- lanthanum stannate pyrochlore: HSE06 formation energy per atom -2.64 eV/atom; vs experiment: formation enthalpy = -3091 kJ/mol (drop solution calorimetry with the oxides' enthalpies)
- hafnium germanate (HfGeO4) (I4_1md): G0W0@r2SCAN (with r2SCAN's spin-orbit coupling added) calculated minimum direct band gap (G0W0+SOC) 4.29 eV, calculated energy of the minimum direct gap above E_g in G₀W₀ with SO coupling 0.00 eV
- ScHfTaO6 (Pbcn): HSE06 (remark: without LO-TO splitting) top zone-centre optical mode 833 cm^-1
- Nd4Si2O7Te2Se(101) surface (I4_1/amd), same facet, different termination: r2SCAN surface energy 0.83 J/m^2